Computed values

Li3MnFe2O6 (#12) was studied in PBE+U, where its net magnetic moment μ equals 0.0 μB per atom.
Within DFT (PBE), Fe5B2Si (I4/mcm) (-2.4% biaxial strain in the (001) plane) is found to have a net magnetic moment μ of 1.0 μB per atom. In experiments on unstrained Fe5B2Si (tetragonal Cr5B3 type, I4/mcm), the saturation moment per atom is 1.133 μB (ceramic, 5 K, SQUID magnetometry).
CsVBr3 (#194) (+4.5% (10-10) biaxial strain) was studied in DFT-LDA (remark: not the ground state), where its net magnetic moment μ equals 0.6 μB per atom.
Within PW91, Mo2CoNi2 (#107) is found to have a net magnetic moment μ of 0.3 μB per atom.
Within DFT (PBEsol), MoFeIr2B2 (#31) (+2% (010) biaxial strain) is found to have a net magnetic moment μ of 0.4 μB per atom.
CoAg (#187) (-3.6% [1-100] uniaxial strain) was studied in r2SCAN+rVV10, where its net magnetic moment μ equals 0.9 μB per atom.
AgCrTe2 (R3m) (+3% biaxial strain in the (0001) plane) was studied in revPBE+U, where its net magnetic moment μ equals 0.8 μB per atom.
Within RPBE, MgMnF4 (#65) (+3% [010] uniaxial strain) is found to have a net magnetic moment μ of 0.8 μB per atom.
Within DFT (r2SCAN), Rb6V2O7 (#14) is found to have a net magnetic moment μ of 0.0 μB per atom.
ScCr2Ge2 (P2/c) was studied in DFT (PBE), where its net magnetic moment μ equals 0.0 μB per atom.
Within r2SCAN+rVV10, Ti2Cl3I3 (#6) is found to have a net magnetic moment μ of 0.0 μB per atom.
hexagonal barium cobaltite was studied in DFT (r2SCAN), where its net magnetic moment μ equals 0.2 μB per atom.
Within DFT-LDA, MnFePtNi5 (#47) is found to have a net magnetic moment μ of 1.2 μB per atom.
Cu3Mn (#47) was studied in RPBE (remark: not the ground state), where its net magnetic moment μ equals 0.9 μB per atom.
Within DFT (PBEsol), K6MnO4 (#186) (FM) is found to have a net magnetic moment μ of 0.5 μB per atom.
Within DFT (PBEsol), BaPbCrNbO6 (F-43m) is found to have a net magnetic moment μ of 0.3 μB per atom.
Mn2Ir4HgGe (R-3m) (+3% biaxial strain in the (0001) plane, other dimensions held) was studied in DFT (r2SCAN), where its net magnetic moment μ equals 1.1 μB per atom.
Within DFT (PBE), K2RuCl3Br3 (#160) (+2% (0001) biaxial strain) is found to have a net magnetic moment μ of 0.2 μB per atom.
TaCo (#187) was studied in DFT (PBEsol), where its net magnetic moment μ equals 0.4 μB per atom.
Within optB88-vdW, Nb2Mo2Se5Te3 (#156) is found to have a net magnetic moment μ of 0.0 μB per atom.
CdMnTe2 (#8) (+1.5% (001) biaxial strain) was studied in DFT-LDA, where its net magnetic moment μ equals 0.0 μB per atom.
CaHoPd2 (#225) was studied in DFT (PBEsol) (remark: not the ground state), where its net magnetic moment μ equals 0.9 μB per atom.
Within hybrid DFT (HSE06), Sb2FeGaO6 (#146) is found to have a net magnetic moment μ of 0.5 μB per atom.
Tl4HgVO5 (#63) was studied in DFT (r2SCAN), where its net magnetic moment μ equals 0.0 μB per atom.